Calculated properties

Task: estimate the LAK result for Pb7Si [P-4m2].
Answer: cell volume per atom 42.4 Å^3/atom

Task: estimate the PET-OMat-S (machine-learned potential) result for YbMn2Ge2 [I4/mmm, No. 139] (under biaxial strain of +1.6% in the (001) plane) (remark: not the ground state).
Answer: cell volume per atom 16.7 Å^3/atom
In the lab, unstrained YbMn2Ge2 (I4/mmm) shows a volume of 17.89 Å³/atom (diffraction).

Q: What does r²SCAN+D3(BJ) give for C6H4Se4 [P2_1/c, No. 14]?
A: The cell volume per atom is 15.3 Å^3/atom.

Task: estimate the SevenNet-0 (machine-learned potential) result for RbNaMoF6 [P312, No. 149].
Answer: cell volume per atom 19.7 Å^3/atom

Task: estimate the GGA-PBEsol result for SrTa2O6 [C2/m] (+1.5% biaxial strain in the (100) plane).
Answer: cell volume per atom 14.9 Å^3/atom
Measurements on unstrained SrTa2O6 (Pnma) find a volume of 13.12 Å³/atom (diffraction).

Q: What does r²SCAN give for SrRuFeP2 [I-4m2, No. 119]?
A: The cell volume per atom is 17.5 Å^3/atom.

Q: What does HSE06+D3(BJ) give for C6H6N2O2Te [P-1, No. 2] (at 2 GPa)?
A: The cell volume per atom is 10.1 Å^3/atom.

Q: What does HSE give for MgHg2S3 [Cc]?
A: The cell volume per atom is 24.8 Å^3/atom.

Q: What does HSE12s give for CuAuSn [I4/mmm, No. 139] (under biaxial strain of +2% in the (001) plane)?
A: The cell volume per atom is 18.8 Å^3/atom.

Q: What does GGA-PBEsol give for CdZnTe2 [Pna21]?
A: The cell volume per atom is 30.7 Å^3/atom.

Q: What does MACE-MPA-0+D3(BJ) (machine-learned potential) give for KBaHgSb [P-43m, No. 215]?
A: The cell volume per atom is 34.8 Å^3/atom.

Task: estimate the r²SCAN result for HfMn2Ga5 [I4/mmm, No. 139] (ferromagnetic (101) sheets with alternating magnetization).
Answer: cell volume per atom 15.6 Å^3/atom